{"formula": "RhTe2", "sg": "Pa-3, no. 205", "xc": "r²SCAN", "density of electronic states g(E) within roughly 0.4 eV on either side of the Fermi level [states/eV per atom]": 0.625}
{"formula": "Al2YLaO6", "sg": "I-42m, no. 121", "case": "+0.8% (001) biaxial strain", "xc": "GGA-PBEsol", "strain along the (001) plane normal [%]": -0.565}
{"formula": "WHfN2", "sg": "P3m1, no. 156", "xc": "PET-OMat-S (machine-learned potential)", "mean atomic volume [Å3/atom]": 13.5}
{"formula": "Ni2PdCoFe4", "sg": "Amm2, no. 38", "case": "+4.5% (001) biaxial strain", "xc": "PET-OMat-S (machine-learned potential)", "mean atomic volume [Å3/atom]": 12.6}
{"formula": "SiS2", "sg": "P63/mmc", "xc": "optB88-vdW", "mean atomic volume [Å3/atom]": 18.4, "experiment": "SiS2 (I-42d): volume 21.34 Å³/atom (diffraction)"}
{"formula": "TaReS3Se", "sg": "P3m1", "xc": "HSE", "theoretical VBM–CBM gap [eV]": 0.00}
{"formula": "CdZnTe2", "sg": "P3m1, no. 156", "case": "-1.5% uniaxial strain parallel to [11-20]", "xc": "PET-OMat-S (machine-learned potential)", "mean atomic volume [Å3/atom]": 32.7}
{"formula": "ScInN2", "sg": "P3m1, no. 156", "case": "lattice fixed to that of InGaN2", "xc": "GW (G0W0 from PBE)", "theoretical VBM–CBM gap [eV]": 2.48}
{"formula": "2H-GaP", "case": "+3% (11-20) biaxial strain", "xc": "GGA-PBEsol", "strain along the (11-20) plane normal [%]": -1.393}
{"formula": "1T-PtSe2", "case": "-1% uniaxial strain parallel to [1-100]", "xc": "optB88-vdW", "remark": "doubtful: it relaxed to a cell whose proportions differ from the given one's by over 8%", "mean atomic volume [Å3/atom]": 21.8, "experiment": "unstrained PtSe2 (P-3m1): volume 20.18 Å³/atom (diffraction)"}
{"formula": "SnHfGeSi3N8", "sg": "Pm, no. 6", "case": "at p = 4.5 GPa", "xc": "GGA-PBE", "remark": "doubtful", "hole effective mass (harmonic mean over directions) [m₀]": 1.505}
{"formula": "WNb2HfN2", "sg": "P4mm, no. 99", "xc": "GGA-PBEsol", "(ρλ)_c [10⁻¹⁶ Ω m²]": 26.61}
{"formula": "Ga2SeTe2", "case": "nanosheet, lattice fixed to that of Sc2SeTe2", "xc": "HSE", "remark": "doubtful: this k-mesh is coarse for a metal", "electron work function [eV]": 5.63}
{"formula": "zinc-blende GaAs", "sg": "F-43m", "case": "+4.5% uniaxial strain along [110], other dimensions held", "xc": "GGA-PBE", "average nearest-neighbour interatomic distance [Å]": 2.505, "shortest bond length from As to its first coordination sphere [Å]": 2.505, "longest As–X distance (X = first-shell neighbor) [Å]": 2.548}
{"formula": "BaSrZr2O6", "sg": "Amm2", "xc": "mBJ", "theoretical VBM–CBM gap [eV]": 4.19}
{"formula": "MgHgPtGd", "sg": "F-43m, no. 216", "case": "at p = 4.5 GPa", "xc": "r²SCAN", "density of electronic states g(E) within roughly 0.2 eV on either side of the Fermi level [states/eV per atom]": 0.524, "spin polarisation near the Fermi level [%]": -0.52, "max. atomic spin moment m_s [μB]": 7.074}
{"formula": "AlInB2N4", "sg": "P3m1, no. 156", "xc": "rev-vdW-DF2", "formation energy [eV per atom]": -0.04}
{"formula": "SnCdSeTe", "sg": "Pmm2, no. 25", "xc": "DFT-LDA", "mean atomic volume [Å3/atom]": 26.8}
{"formula": "TiSi", "sg": "Cmmm, no. 65", "case": "+3% (001) biaxial strain", "xc": "r²SCAN", "wavenumber of the lowest-lying optical phonon at the Brillouin zone centre (negative if imaginary) [cm-1]": 132.4}
{"formula": "YCl3", "sg": "P63/m", "xc": "DFT-LDA", "theoretical VBM–CBM gap [eV]": 3.80}
{"formula": "CoAg2Al3", "sg": "P3m1", "xc": "MACE-MPA-0 (machine-learned potential)", "C44 [GPa]": 32.61, "polycrystalline Poisson's ratio ν (Hill average)": 0.336, "longitudinal sound velocity v_l (polycrystalline) [km s⁻¹]": 4.849, "shear sound speed (polycrystalline) [km s⁻¹]": 2.408, "Debye temperature from elastic wave velocities [K]": 324.6}
{"formula": "ScInGa2O6", "sg": "Cm", "case": "+2% biaxial strain in the (001) plane, other dimensions held", "xc": "GGA-PBE", "strain energy per atom [meV atom⁻¹]": 8.275, "average in-plane stress (tensile positive) [GPa]": 5.576}
{"formula": "WSnS2Se2", "sg": "P3m1, no. 156", "xc": "optB88-vdW", "mean atomic volume [Å3/atom]": 22.4}
{"formula": "ZnMgO2", "sg": "P3m1, no. 156", "case": "-0.8% uniaxial strain parallel to [0001]", "xc": "GGA-PBE", "conduction-band effective mass [m₀]": 0.26}
{"formula": "W2RuAl5", "sg": "P4/mmm", "xc": "MACE-MPA-0 (machine-learned potential)", "mean atomic volume [Å3/atom]": 14.8}
{"formula": "Sn3PtS8", "sg": "R-3m", "case": "+0.8% biaxial strain in the (0001) plane", "xc": "PET-OMAD-S (machine-learned potential)", "mean atomic volume [Å3/atom]": 22.7}
{"formula": "CdGeCO", "sg": "P3m1, no. 156", "xc": "GGA-PBEsol", "remark": "without LO-TO splitting", "maximum zone-center phonon frequency (no LO-TO splitting) [cm-1]": 626}
{"formula": "Mg4As2Te", "sg": "P4/mmm, no. 123", "xc": "GGA-PBEsol", "density of electronic states g(E) within roughly 0.2 eV on either side of the Fermi level [states/eV per atom]": 0.461}
{"formula": "SnHfO4", "sg": "C2/m, no. 12", "xc": "r²SCAN", "remark": "doubtful: it includes the strain energy of another functional's geometry", "formation energy [eV per atom]": -2.76}
{"formula": "SiO2", "sg": "P6_522, no. 179", "case": "+0.75% uniaxial strain parallel to [0001]", "xc": "GGA-PBEsol", "theoretical VBM–CBM gap [eV]": 5.71, "experiment": "unstrained SiO2 (phase not stated): band gap 9.0 eV (300 K)"}
{"formula": "nickeline (NiAs)", "sg": "P6_3/mmc, no. 194", "case": "+2% (10-10) biaxial strain", "xc": "r²SCAN", "density of electronic states g(E) within roughly 0.2 eV on either side of the Fermi level [states/eV per atom]": 0.500, "mean Fermi speed [10⁵ m/s]": 5.962, "strain energy per atom [meV atom⁻¹]": 6.655, "average in-plane stress (tensile positive) [GPa]": 3.749}
{"formula": "Ti2SrBaO6", "sg": "Amm2, no. 38", "xc": "WC", "formation energy [eV per atom]": -3.37}